At the rVV10 level, Sr4V2O4(Se2O5)(SeO3)4 (Fdd2) shows a formation energy of -1.92 eV/atom.

According to PBEsol, Ba2ZnWO6 (Fm-3m) has a formation energy of -2.55 eV/atom.

According to optB86b-vdW, Tl2Ba2CaCu2O8 (I4/mmm) has a formation energy of -1.69 eV/atom.

At the vdW-DF3-opt2 level, KEuPSe4 (P21/m) shows a formation energy of -0.98 eV/atom.

According to HSE06+D3, Sb5O7I (P21/c) has a formation energy of -1.21 eV/atom.

At the RPBE level, BiMn2O5 (Pbam) shows a formation energy of -1.46 eV/atom.

Measurements on RuAl (Pm-3m) find a formation enthalpy of -124.1 kJ/mol (powder, direct synthesis calorimetry). At the PBE level, B2 RuAl (Pm-3m) shows a formation energy of -0.64 eV/atom.

As measured, CoSb3 (Im-3) has a formation enthalpy of -66 kJ/mol, or -0.17 eV/atom (298 K, thermochemical tables). According to LAK, CoSb3 (Im-3) has a formation energy of 0.01 eV/atom.

At the r2SCAN+rVV10 level, NaBa2Cu3S5 (C2/m) shows a formation energy of -1.21 eV/atom.

According to PET-MAD (a learned potential that was trained on r2SCAN), at its own relaxed structure and not DFT's, ScAg2 (I4/mmm) has a formation energy of -0.28 eV/atom.

At the r2SCAN level, LaFe4Sb12 (Im-3) shows a formation energy of -0.14 eV/atom.

Measurements on MgH2 (P42/mnm) find a formation enthalpy of -76.1 kJ/mol (accepted experimental value). According to optB86b-vdW, α-MgH2 (P4_2/mnm) has a formation energy of -0.26 eV/atom.

At the PBE+D3 level, BaV2O6·H2O (P212121) shows a formation energy of -2.24 eV/atom.

When ZnAl2O4 (Fd-3m) is measured, the formation enthalpy is -2071.1 kJ/mol (cubic, 298 K). At the PBE level, ZnAl2O4 spinel (Fd-3m) shows a formation energy of -2.60 eV/atom.

At the PBE level, cubic Laves phase LuAl2 (Fd-3m) shows a formation energy of -0.48 eV/atom.

Measurements on BaI2 (Pnma) find a formation enthalpy of -602 kJ/mol (298 K). At the PBE level, orthorhombic BaI2 (Pnma) shows a formation energy of -1.81 eV/atom.

In experiments on TbPO4 (I41/amd), the formation enthalpy is -1969 kJ/mol (powder, 298.15 K, oxide-melt solution calorimetry). At the PBEsol level, xenotime TbPO4 shows a formation energy of -3.12 eV/atom.

At the r2SCAN+D3 level, LiGdF4 (I4_1/a) shows a formation energy of -4.02 eV/atom.

In experiments on BiTeI (P3m1), the formation enthalpy is -0.2853 eV/atom (298 K, EMF data of Aliev and Babanly 2008). According to rev-vdW-DF2, BiTeI (P3m1) has a formation energy of -0.35 eV/atom.

According to r2SCAN, corrected for spin-orbit coupling, Ba3MgSb2O9 (P63/mmc) has a formation energy of -2.53 eV/atom.

Measurements on ZrFe2 (Fd-3m) find a formation enthalpy of -75 kJ/mol. At the r2SCAN+D4 level, MgCu2-type ZrFe2 shows a formation energy of -0.20 eV/atom.

According to HSEsol, tetragonal scheelite BiVO4 has a formation energy of -2.01 eV/atom.

In the lab, CdFe2O4 (Fd-3m) shows a formation enthalpy of -1065 kJ/mol (298 K). At the PBEsol level, spinel CdFe2O4 (Fd-3m) shows a formation energy of -1.16 eV/atom.

According to vdW-DF2, LuFe2O4 (R-3m) has a formation energy of -2.33 eV/atom.

When SnSe (Pnma) is measured, the formation enthalpy is -88.6 kJ/mol. According to r2SCAN, alpha-SnSe (Pnma) has a formation energy of -0.46 eV/atom.

As measured, ZnSe (F-43m) has a formation enthalpy of -163 kJ/mol (298 K). According to r2SCAN-L, ZnSe has a formation energy of -0.80 eV/atom.

As measured, BiOCl (P4/nmm) has a formation enthalpy of -1.268 eV/atom (298.15 K). At the revPBE level, tetragonal BiOCl (P4/nmm) (remark: it relaxed far from the starting structure) shows a formation energy of -1.14 eV/atom.

When CsBr (Pm-3m) is measured, the formation enthalpy is -97.7 kcal/mol (298 K). At the revTPSS level, CsCl-type CsBr (Pm-3m) shows a formation energy of -1.86 eV/atom.

In the lab, SrCO3 (Pnma) shows a formation enthalpy of -1220.1 kJ/mol (298 K). According to PET-OMATPES (a learned potential that was trained on r2SCAN), at its own relaxed structure and not DFT's, strontianite (SrCO3) (Pnma) has a formation energy of -2.42 eV/atom.

As measured, La2Zr2O7 (Fd-3m) has a formation enthalpy of -4102 kJ/mol (powder, 298 K, high-temperature oxide melt drop solution calorimetry). According to rVV10, pyrochlore-type La2Zr2O7 has a formation energy of -3.73 eV/atom.

At the PBEsol level, TlTaS3 (Pnma) shows a formation energy of -0.81 eV/atom.

When BaY2CuO5 (Pnma) is measured, the formation enthalpy is -2660 kJ/mol (orthorhombic Pnma, 298 K, dissolution calorimetry). At the PBE level, BaY2CuO5 (Pnma) shows a formation energy of -2.69 eV/atom.